We ran GGA-PBEsol on BeCdHg2Te4 [P-42m, tetragonal] (remark: without LO-TO splitting) and found that its highest zone-center phonon is 405 cm-1.
We ran GGA-PBEsol on LaRu [P63/mmc, hexagonal] and found that its elastic constant C33 is 230.0 GPa, its elastic constant C44 is 17.90 GPa, its Drude plasma energy (mean over directions) is 5.058 eV, its Drude plasma energy (in the basal plane) is 3.254 eV, its Drude plasma energy (along c) is 7.455 eV and its resistivity times mean free path, ρλ (mean over directions) is 14.35 10⁻¹⁶ Ω m².
We ran GGA-PBEsol on RaSnF6 [R-3, rhombohedral] and found that its elastic constant C33 is 96.84 GPa, its elastic constant C44 is 14.70 GPa, its Poisson's ratio (Hill average) is 0.227, its longitudinal speed of sound in a polycrystal is 3.167 km/s, its transverse speed of sound in a polycrystal is 1.883 km/s and its elastic Debye temperature is 249.2 K.
We ran r²SCAN on MoGaSb [I4mm] and found that its formation energy is -0.03 eV/atom.
When Ru2PtAg [Pmmm] is calculated with GGA-PBEsol, the density of states within about 0.2 eV of the Fermi level is 1.212 states/eV per atom, the mean Fermi velocity is 3.196 10⁵ m/s, the shear modulus (Hill average) is 108.0 GPa, the Young's modulus (Hill average) is 281.4 GPa, the Poisson's ratio (Hill average) is 0.302 and the longitudinal speed of sound in a polycrystal is 5.137 km/s.
We ran HISS+SOC on Rb2PbCl6 [P-3m1, trigonal] (same cell size and shape as Cs2PbCl6) and found that its theoretical smallest direct gap is 3.420 eV.
We ran HSE on TaVMo2 [Cmmm] and found that its density of states within about 0.2 eV of the Fermi level is 0.627 states/eV per atom and its mean Fermi velocity is 5.788 10⁵ m/s.
We ran r²SCAN on RbCaH2F [P4/mmm, tetragonal] and found that its static dielectric constant is 10.5.
We ran r2SCAN+rVV10 on Ta3W2Ti [Cmm2, orthorhombic] and found that its theoretical band gap is 0.00 eV.
When MoSiGe [P3212, trigonal] is calculated with LAK, the theoretical band gap is 0.25 eV.
We ran GGA-PBEsol on MgRh2Si [P4/mmm] (remark: without LO-TO splitting) and found that its highest zone-center phonon is 383 cm-1.
We ran DFT-LDA on ZrHf2SSe5 [P3m1, trigonal] and found that its theoretical smallest direct gap is 0.856 eV.
When EuZn [P4/mmm, tetragonal] is calculated with r²SCAN, the volume is 25.8 Å³/atom. As measured, EuZn (Pm-3m) has a volume of 27.61 Å³/atom (diffraction).
We ran GGA-PBEsol on pyrite-type NiS2 (remark: without LO-TO splitting) and found that its highest zone-center phonon is 398 cm-1. As measured, NiS2 (Pa-3) has a highest zone-centre phonon of 490 cm⁻¹ (Raman).
We ran GGA-PBEsol on Nb4TiCN4 [P-6m2, hexagonal] and found that its bulk modulus is 312 GPa.
When K2NiF4-type Ba2SnO4 (shear strain of +1.5% between the [001] and [100] directions) is calculated with r²SCAN, the theoretical band gap is 3.45 eV.